| crystal | symmetry | functional | remark | V/N [A^3/atom] | observed |
|---|---|---|---|---|---|
| VWTi₂C₄ | C2/m | DFT (PBEsol) | - | 9.7 | - |
| LiMgCdScTe₄ | C2 | PET-OMat-S (machine-learned potential) | - | 34.8 | - |
| Cd5ZnTe6 | P31m | HSE06 hybrid DFT | - | 34.2 | - |
| VFe2Pt3 | P4/mmm | SevenNet-0 (machine-learned potential) | - | 13.8 | - |
| Li₃LaAs₂ | P3̄m1 | r2SCAN meta-GGA | - | 19.3 | - |
| ReB2-type WB2 | P63/mmc | r2SCAN meta-GGA | - | 9.6 | WB2 (P6/mmm): volume 8.03 Å³/atom (diffraction) |
| Al₅Ga₃P₂Sb₆ | Pm | r2SCAN meta-GGA | - | 27.0 | - |
| Ti₅CrRh₄ | P4/mmm | r2SCAN meta-GGA | - | 14.5 | - |
| SrPb₄SeS₄ | Imm2 | r2SCAN meta-GGA | - | 27.5 | - |
| TaWAs₂ | Amm2 | PET-OMAD-S (machine-learned potential) | - | 16.2 | - |
| Co₃CuSn₆ | P3m1 | MACE-MPA-0 (machine-learned potential) | - | 19.3 | - |
| Th2N2S | P-3m1 | HSE06 hybrid DFT | - | 19.2 | - |
| Cu₂ZnGeSe₄ | Fmm2 | r2SCAN meta-GGA | - | 21.8 | Cu2ZnGeSe4 (I-42m): volume 21.73 Å³/atom (diffraction) |
| Tl₂ReCl₂Br₄ | C2/m | r²SCAN+rVV10 | not the ground state | 28.5 | - |
| Ni₃PdPt₄Sn₄ | Cm | DFT (PBEsol) | - | 16.1 | - |
| rutile TiO₂ | P4₂/mnm | SevenNet-l3i5 (machine-learned potential) | - | 10.7 | volume 10.40 Å³/atom (diffraction) |
| Cu₂CoGeO₅ | C2/m | DFT (PBEsol) | doubtful | 11.6 | - |
| NiIn4Ag | P4/mmm | DFT (PBEsol) | - | 20.1 | - |
| As₃Se₂SCl₃ | R3 | DFT-LDA | - | 22.1 | - |
| Bi₃SbSeTe₅ | Imm2 | SevenNet-0 (machine-learned potential) | - | 33.2 | - |
| CsCuCdSe2 | Cmme | vdW-DF2 | - | 33.5 | - |
| Cs2GeCl5I | I4mm | DFT (PBEsol) | - | 31.5 | - |
| Sc8As3PSb4 | I4/mmm | MACE-MPA-0 (machine-learned potential) | - | 23.0 | - |
| PbCd₂SeTe₂ | Cm | r2SCAN meta-GGA | - | 36.4 | - |